DFT-r2SCAN run on Ta3GaSi (tantalum gallium silicide) (Cmmm) finished: field gradient Vzz (Ga) = -3.29 ×10²¹ V/m², field gradient's asymmetry (Ga) = 0.21, quadrupole coupling size (Ga) = 13.6 MHz, highest NQR line (Ga) = 6.85 MHz, field gradient Vzz (Si) = 1.16 ×10²¹ V/m², field gradient's asymmetry (Si) = 0.50
DFT-r2SCAN run on Mg-Ta-Mn compound MgTaMn4 (F-43m) finished: interband ε2 (0.5 eV) = 73, interband ε2 (0.75 eV) = 64, interband ε2 (1 eV) = 56, interband ε2 (1.25 eV) = 48, interband ε2 (1.5 eV) = 40, interband ε2 (2 eV) = 29
r2SCAN+rVV10 run on RbSnI2Br (P21/m) finished: mean Bader basin volume (Rb) = 30.2 Å³, mean Bader basin volume (Sn) = 27.4 Å³, mean Bader basin volume (I) = 52.4 Å³, mean Bader basin volume (Br) = 44.8 Å³
DFT-r2SCAN run on La-Rh-Zn compound La5RhZn4 (P4/mmm) finished: states at the Fermi level per eV per atom of its element (La 5d) = 1.22, states at the Fermi level per eV per atom of its element (La 4f) = 0.12, states at the Fermi level per eV per atom of its element (Rh 4d) = 0.33, states at the Fermi level per eV per atom of its element (Zn 3d) = 0.019
DFT-r2SCAN run on Ca-Pt-Au compound Ca8Pt2Au3 (Cmmm) finished: energy of formation = -0.75 eV per atom
r2SCAN+SOC run on LaZn3As3 (lanthanum zinc arsenide) (P6_3/mmc) finished: valence spin splitting = 0.00 meV, valence spin splitting coefficient α = 0.00 eV Å, conduction spin splitting = 0.00 meV, conduction spin splitting coefficient α = 0.00 eV Å
DFT-r2SCAN run on Rh-Cu-In compound RhCuIn2 (P4/mmm) finished: states at the Fermi level per eV per atom of its element (Rh 4d) = 0.58, states at the Fermi level per eV per atom of its element (Cu 3d) = 0.073, states at the Fermi level per eV per atom of its element (In 5s) = 0.057, states at the Fermi level per eV per atom of its element (In 5p) = 0.27
r2SCAN+rVV10 run on ordered Cs0.25K0.5Li0.25Br (Cmcm) finished: energy of formation = -1.92 eV per atom
DFT-r2SCAN run on SrYGa3O7 (strontium yttrium gallium oxide) (Cmm2) finished: electron density of states mass = 0.40 m_e, effective density of conduction states at 300 K = 6.3e+18 per cm³, distance to the next conduction band = 1.74 eV, hole mass = 4.3 m_e, hole density of states mass = 6.4 m_e, effective density of valence states at 300 K = 4.1e+20 per cm³
DFT-r2SCAN run on Rb-Au compound Rb5Au4 (P2_1/c) finished: energy of formation = -0.30 eV per atom
DFT-r2SCAN run on Ba-In-Sn compound Ba2In3Sn (Cm) finished: nearest neighbours (In–In) = 2.95 Å, nearest neighbours (In–Sn) = 3.01 Å, nearest neighbours (Ba–In) = 3.57 Å, nearest neighbours (Ba–Sn) = 3.58 Å
DFT-r2SCAN run on Sc4Pd2Pt3 (C2/m) finished: mean Bader charge (Sc) = 1.62 e, mean Bader charge (Pd) = -0.96 e, mean Bader charge (Pt) = -1.52 e
r2SCAN+U run on LiCu2BP2O8(OH)2 (C2/c) finished: energy of formation = -1.97 eV per atom
DFT-r2SCAN run on Ca3Pt2Si4 (calcium platinum silicide) (C2/m) finished: bulk modulus = 85 GPa
DFT-r2SCAN run on Cu3NbTeSe3 (R3m) finished: elastic constant (C11) = 66.9 GPa, elastic constant (C12) = 18.9 GPa, elastic constant (C13) = 25.0 GPa, elastic constant (C33) = 69.4 GPa, elastic constant (C44) = 28.7 GPa, elastic constant (C14) = 3.4 GPa
DFT-r2SCAN run on Zr3NiIrAuAl3 (P-6) finished: colour CIELAB (L*) = 80, colour CIELAB (a*) = -4, colour CIELAB (b*) = 7, colour CIELAB (C*) = 8
DFT-r2SCAN run on NaNpWO4(SO4) (C2) finished: electron density of states mass = 4.8 m_e, effective density of conduction states at 300 K = 2.6e+20 per cm³, distance to the next conduction band of its spin = 0.11 eV, hole density of states mass = 23 m_e, effective density of valence states at 300 K = 2.7e+21 per cm³, distance to the next valence band of its spin = 0.04 eV
r2SCAN+rVV10 run on Ba3CeTh2As6 (C2/m) finished: theoretical band gap = 0.65 eV
DFT-r2SCAN run on Ba-Au-Bi compound Ba6Au5Bi (Immm) finished: wavelength (dip in reflectance) = 410 nm, reflectance (dip in reflectance) = 22 %
r2SCAN+rVV10 run on NbSe2 (niobium selenide) (R-3m) finished: field gradient Vzz (Nb) = -7.57 ×10²¹ V/m², field gradient's asymmetry (Nb) = 0.00, quadrupole coupling size (Nb) = 58.6 MHz, highest NQR line (Nb) = 9.77 MHz, field gradient Vzz (Se) = -3.99 ×10²¹ V/m², field gradient's asymmetry (Se) = 0.00 [measured: NbSe2 (P63/mmc): quadrupole coupling 62 MHz (for Nb, roughly, for ⁹³Nb, above the charge-density-wave transition, by nuclear magnetic resonance)]
DFT-r2SCAN run on CaPdAg3 (P21/m) finished: width of hyperbolic range = 0.00 eV, mean interband ε2 from 800 to 2500 nm = 28
DFT-r2SCAN run on Sc-Cu-In compound Sc2CuIn3 (Pmm2) finished: states at the Fermi level per eV per atom of its element (Sc 3d) = 1.09, states at the Fermi level per eV per atom of its element (Cu 3d) = 0.11, states at the Fermi level per eV per atom of its element (In 5s) = 0.021, states at the Fermi level per eV per atom of its element (In 5p) = 0.24
DFT-r2SCAN run on La3Al2Ge4 (lanthanum aluminum germanide) (C2/m) finished: shear modulus = 25.7 GPa, Young's modulus = 68.9 GPa, Poisson ratio = 0.34, density = 6.02 g/cm³, hydrostatic bulk modulus = 70.1 GPa, universal anisotropy index = 4.1
r2SCAN+U+rVV10 run on CsHgVCl6 (cesium mercury vanadium chloride) (C2) finished: hole mass (along a) = 11 m_e, hole mass (along b) = 34 m_e
DFT-r2SCAN run on ordered Ba0.75Sr0.25Mg2 (P3m1) finished: states at the Fermi level = 0.80 per eV per atom
r2SCAN+rVV10 run on C20H24N2O6 (P-1) finished: hole mass (at 9° from [1−10]) = 0.98 m_e, hole mass (at 9° from [110]) = 7.8 m_e
DFT-r2SCAN run on La-Ag-In compound LaAgIn (P-62m) finished: energy of formation = -0.52 eV per atom
r2SCAN+U+rVV10 run on InTi2I6 (indium titanium iodide) (C2) finished: energy of formation = -0.82 eV per atom
r2SCAN+U+rVV10 run on Ag5CuCl8 (silver copper chloride) (I-4) finished: site moments (Cu) = 0.53 μB
r2SCAN+rVV10 run on MnTiTe4 (manganese titanium telluride) (C2/m) (remark: metallic, and in good metals electrons carry most of the heat) finished: bulk over shear modulus = 2.03, longitudinal sound speed = 2.96 km/s, transverse sound speed = 1.62 km/s, mean sound speed = 1.80 km/s, Debye temperature = 179 K, minimum lattice thermal conductivity = 0.38 W/(m K)
DFT-r2SCAN run on Fe-Pd-Au compound Fe2Pd3Au3 (Pmmm) finished: resistivity times mean free path along worst axis = 50.0 ×10⁻¹⁶ Ω m²
r2SCAN+U+rVV10 run on Cu2FeCl6 (copper iron chloride) (P-1) finished: volume = 24.1 Å³ per atom